First-principles data

Task: estimate the HSE06 result for the N_i (q = 0) defect in Ti8Al4C3N (space group P2/m) (32-atom cell, from the pure elements) (remark: doubtful: it includes the strain energy of another functional's geometry).
Answer: E_f -1.1 eV

Task: estimate the HSE06 result for the MgNi2Sb(110) surface (space group Fm-3m) (8.6 Å film) (remark: doubtful).
Answer: DOS near E_F (about ±0.2 eV) 0.327 states/eV per atom

Q: What does PBEsol give for Pt substituting for Pd in PdSn4 (space group C2/m) (1 in 6)?
A: The ΔE_sub is -0.2 eV.

Q: What does r²SCAN+rVV10 give for the Al_Fe (q = 0) defect in FePd6Al (space group P4/mmm) (32-atom cell, from the pure elements) (remark: doubtful: it includes the strain energy of another functional's geometry)?
A: The E_f is -1.8 eV.

Q: What does MACE-MPA-0 (machine-learned potential) give for the V_Ni (q = 0) defect (next to 4 Ga, 6 Ni and 2 Pt) in PtNi5Ga2 (space group I4/mmm) (32-atom cell, from the pure elements)?
A: The E_f is 1.1 eV.

Task: estimate the r2SCAN result for Ti2NiAl3 (space group P6_3/mmc) (remark: doubtful).
Answer: mean atomic volume 15 Å3/atom

Task: estimate the rev-vdW-DF2 result for a sheet of β-InSe (space group P63/mmc) (2 layers).
Answer: computed VBM–CBM gap 0.9 eV
In experiments on bulk InSe (P63/mmc), the band gap is 1.27 eV (300 K, optical absorption).

Q: What does HISS give for the (010) surface of CaBiO3 (space group P21/c) (6.0 Å film)?
A: The computed minimum vertical band gap is 2.834 eV.

Q: What does r2SCAN give for Rh4As4Te3Se (space group R3)?
A: The hole effective mass (harmonic mean over directions) is 0.299 m_e, the Hill-averaged shear modulus G_H is 84.59 GPa, the E_Hill is 208.9 GPa, the ΔE_mix vs. P213 RhAsTe and P213 RhAsSe is 17.49 meV/atom, the Poisson's ratio (Voigt–Reuss–Hill average) is 0.234 and the speed of sound (longitudinal, polycrystalline) is 5.398 km/s.

Q: What does PBEsol+SOC give for the C14 Laves phase GdOs2(10-10) surface (4.6 Å film)?
A: The net magnetization is 2.3 μB/atom.

Q: What does r2SCAN give for the (100) surface of ZrAg2 (space group I4/mmm) (3.5 Å film)?
A: The mean nearest-neighbour (NN) spacing is 2.811 Å, the film thickness t from the outermost nuclear positions is 1.615 Å and the minimum interatomic distance is 2.810 Å.

Task: estimate the AM05 result for SrRuTeO6 (space group P312).
Answer: maximum atom-resolved spin moment 1.418 Bohr magnetons